Simulation summary

| Formula | Symmetry | System | Functional | Computed band gap [eV] | experiment |
|---|---|---|---|---|---|
| ordered W0.5Mo0.5O3 | P4cc | biaxially strained by -1% in the (001) plane | DFT-PBEsol | 0.9 | - |
| KSrCO3F | P-6m2 | uniaxial [0001] strain of +1.5% | DFT-PBE | 4.1 | unstrained KSrCO3F (P-6m2): optical gap = 6.36 eV (single crystal, UV transmission cut-off wavelength) |
| chalcopyrite-type ZnGeP2 | - | - | PBE0@PBE | 2.5 | band gap = 2.0 eV (single crystal, absorption edge and electroreflectance) |
| CuGe2N3 | Cmc21 | - | revPBE+D3(BJ) | 0.0 | - |
| TiMo3N4 | P-3m1 | +1% biaxial strain in the (0001) plane | DFT (LDA) | 0.0 | - |
| Li2SnN2 | P-3m1 | +1.12% shear strain between [0001] and [1-100] | PBE0 | 3.9 | - |
| BN | P63/mmc | started as NiAs type | PBE0@PBE | 3.3 | BN (phase not stated): band gap = 6.4 eV (300 K, indirect) |
| δ′-LiAl3 | Pm-3m | - | rev-vdW-DF2 | 0.0 | - |
| NbMo5N6 | C2/m | uniaxial [001] strain of +1.5% | DFT-PBEsol | 0.0 | - |
| ordered ZnS0.5Se0.5 | P-4m2 | biaxially strained by +0.75% in the (110) plane | DFT-PBE | 1.4 | - |
| Hg2MgSeTe2 | I-4m2 | - | DFT-HSE06 | 0.7 | - |
| ordered Ge0.125Si0.875 | P-43m | - | DFT-HSE06 | 1.1 | - |
| Cs2PbSnBr6 | P4/m | external pressure of 4 GPa | PBE+D3(BJ) | 0.4 | - |
| CdAs2O6 | P-31m | biaxially strained by +1% in the (0001) plane | HSE06+D3(BJ) | 3.8 | - |
| ordered Si0.5Ge2.5N4 | Pm | uniaxial [001] strain of +1.5% | HSE06@PBE | 3.9 | - |
| HfNbO4 | Pmn2_1 | in the unit cell of HfTiO4 | DFT-PBE | 0.0 | - |
| Hf3Ge2 | P4/mbm | biaxially strained by -2% in the (110) plane | DFT-PBEsol | 0.0 | unstrained Hf3Ge2 (P4/mbm): band gap = 0 eV (metallic, no gap) |
| HfZrN2F2 | P-4m2 | +3% [110] uniaxial strain, lateral dimensions fixed | HSE06@PBE | 4.9 | - |
| MnNiP | Pnma | - | DFT (LDA) | 0.0 | - |
| In2AlN3 | P3m1 | biaxially strained by -1% in the (0001) plane | HSE06@PBE | 1.2 | - |
| La5YO9 | P3m1 | +6.75% shear strain between [0001] and [1-100] | PBE0@PBE | 6.5 | - |
| HfZrSnS6 | P3m1 | - | HSE06@PBE | 1.7 | - |
| ordered Ga0.5Al0.5N | P3m1 | +2% [0001] uniaxial strain, lateral dimensions fixed | HSE06@PBE | 3.8 | - |
| ordered W0.75Mo0.25S2 | Pmm2 | biaxially strained by +1.6% in the (010) plane | DFT (LDA) | 0.7 | W0.75Mo0.25S2 (alloy, P63/mmc): band gap = 2.27 eV (1 layer, 300 K, scanning tunnelling spectroscopy) |